DFT-PBEsol gives AgFeSnSe4 [Imma] an incompressibility of 71 GPa. DFT-PBEsol predicts that Y2Ni3TlGe4 [P-4m2] has a calculated band gap of 0.00 eV. DFT-PBEsol predicts that SiGe [P-6m2] has an average volume per atom of 21.2 Å^3/atom. BEEF-vdW gives Ca2MnBr6 [R-3] a lowest q = 0 optical phonon frequency ν_opt (minus sign if imaginary) of 44.92 1/cm. rSCAN predicts that A15 elemental iron has a magnetization M of 2.68 Bohr magnetons per atom. In the lab, Fe (bcc α) shows a saturation moment per atom of 2.2 μB. vdW-DF2 gives Hf2IrGe2 [P4/mbm] a calculated band gap of 0.00 eV. DFT (r2SCAN) predicts that W2Mo4AlGa [P-1] (Pmmm order) has a cell length a of 4.930 Å, a unit cell dimension b of 4.934 Å, a c-axis length of 4.992 Å, a D_calc of 11.60 g/cm3 and a mean nearest-neighbor separation of 2.544 Å. rev-vdW-DF2 predicts that TiVPtS6 [Cm] (-1% biaxial strain in the (010) plane) has a calculated band gap of 0.00 eV. SevenNet-l3i5 (machine-learned potential) predicts that Ba2Ni3PtP8 [P-4m2] has a lowest q = 0 optical phonon frequency ν_opt (minus sign if imaginary) of 30.26 1/cm. DFT (r2SCAN) predicts that MnRh2Al4 [P4/mmm] (on the lattice of MnRh2Cd4) has a Debye temperature derived from elastic moduli of 342.2 K. DFT (r2SCAN) predicts that In3N2As [I-4m2] has a C33 of 111.8 GPa, a C44 of 42.02 GPa, an isotropic Poisson ratio (VRH) of 0.353, a Vickers hardness (empirical model) of 4.948 GPa, a polycrystalline P-wave velocity of 4.730 km s⁻¹ and a polycrystalline shear wave velocity of 2.255 km s⁻¹. HISS gives Ti4CrN4 [I4/m] (+3.6% biaxial strain in the (001) plane) an average volume per atom of 10.8 Å^3/atom. CHGNet 0.3.0 (machine-learned potential) gives Ti3Ru2Ir [I4/mmm] an average volume per atom of 14.8 Å^3/atom. optB88-vdW gives rock-salt GaTe [Fm-3m] (at 6 GPa) a calculated band gap of 0.00 eV. As measured, GaTe (C2/m) at ambient pressure has a band gap of 1.66 eV (298 K). DFT (LDA) predicts that CoAg [R-3m] has an average DOS within approximately ±0.2 eV of the Fermi level of 1.228 states/eV per atom, a mean Fermi velocity ⟨vF⟩ of 3.044 10⁵ m/s, a spin polarization around the Fermi energy of -75.13 %, a maximum site-projected spin moment of 1.712 Bohr magnetons, a MAE (positive for easy axis) of -0.109 meV atom⁻¹ and a uniaxial magnetocrystalline anisotropy constant Ku (positive for easy axis) of -1.272 MJ/m³. DFT (LDA) gives HfTiCoSi2 [I-4m2] a lowest q = 0 optical phonon frequency ν_opt (minus sign if imaginary) of -64.37 1/cm. DFT (r2SCAN) predicts that BaZrO3 [R-3] (on the lattice of SrZrO3) has a Hill shear modulus of 47.42 GPa, a modulus of elasticity (Hill average) of 126.9 GPa, a C11 of 245.5 GPa, a C12 of 137.2 GPa, a C13 of 84.44 GPa and a C33 of 143.9 GPa. When unstrained BaZrO3 (Pm-3m) is measured, the Young's modulus is 243 GPa. When unstrained BaZrO3 (cubic perovskite, Pm-3m) is measured, the shear modulus is 103 GPa. DFT (r2SCAN) gives Ti6TlInN2 [P4/mmm] a cell length a of 4.233 Å, a c-axis length of 8.231 Å, a D_calc of 7.143 g/cm3 and a mean nearest-neighbor separation of 2.258 Å. SevenNet-0 (machine-learned potential) gives MnFe5CoGe [Pm] an E_form of -0.10 eV per atom. TASK gives triclinic magnesium pyrovanadate a calculated smallest valence-to-conduction band gap at the same k-point of 3.745 eV. DFT-PBEsol predicts that Ag3BrI2 [Imm2] has a polycrystalline shear wave velocity of 0.997 km s⁻¹ and a Debye temperature derived from elastic moduli of 106.3 K. DFT (r2SCAN) predicts that ZrTiGeSi3 [C2] (+3.6% uniaxial strain along [001], other dimensions held) has an average DOS within approximately ±0.2 eV of the Fermi level of 0.355 states/eV per atom, a strain energy of 19.03 meV atom⁻¹ and a uniaxial stress (+ tensile, − compressive) of 10.37 GPa. PET-OMAD-S (machine-learned potential) gives VMo8 [I4/mmm] a C44 of 71.99 GPa, an isotropic Poisson ratio (VRH) of 0.340, a polycrystalline P-wave velocity of 6.083 km s⁻¹, a polycrystalline shear wave velocity of 2.999 km s⁻¹ and a Debye temperature derived from elastic moduli of 405.9 K. optPBE-vdW predicts that Fe5Ru4Si3 [Imm2] has an average DOS within approximately ±0.4 eV of the Fermi level of 0.752 states/eV per atom, a spin polarization around the Fermi energy of 22.77 % and a maximum site-projected spin moment of 2.746 Bohr magnetons. DFT (LDA) predicts that Ti4MnAg3 [P4/mmm] (remark: doubtful) has an E_form of -0.09 eV per atom. DFT (r2SCAN) gives Sn3Ge2Si7 [P3m1] (+1% biaxial strain in the (11-20) plane) an average volume per atom of 24.4 Å^3/atom. PBEsol+DMFT gives Ti6N6TeS2 [P-31m] (on the lattice of Zr6N6TeS2) a maximum dynamically screened moment of a d shell in the paramagnetic state of 0.000 Bohr magnetons, a highest instantaneous on-site magnetic moment of the d electrons of 1.326 Bohr magnetons and a quasiparticle mass enhancement of 1.075. optPBE-vdW gives Hf7Ni6 [R-3m] an average volume per atom of 16.3 Å^3/atom. PET-OMat-S (machine-learned potential) predicts that RhCo3Ag2 [Amm2] has a Hill shear modulus of 41.11 GPa, a modulus of elasticity (Hill average) of 112.7 GPa, an isotropic Poisson ratio (VRH) of 0.371, a polycrystalline P-wave velocity of 4.499 km s⁻¹, a polycrystalline shear wave velocity of 2.037 km s⁻¹ and a Debye temperature derived from elastic moduli of 284.8 K. DFT (r2SCAN) predicts that VRh7 [P-6m2] (on the lattice of VCo7) has a mean nearest-neighbor separation of 2.470 Å and an avg. NN distance at the Rh site (12 neighbors) of 2.485 Å. Stillinger-Weber (force field) gives Cd2Hg2ZnSe3S2 [Cm] (+2% biaxial strain in the (100) plane, other dimensions held) a strain energy of 8.843 meV atom⁻¹ and an average of the two in-plane principal stresses (tension taken as positive) of 2.672 GPa. MACE-MPA-0+D3(BJ) (machine-learned potential) gives C3H3BrN2O3 [P21/m] (remark: without LO-TO splitting) a highest-frequency Γ mode without LO–TO splitting of 3070 1/cm.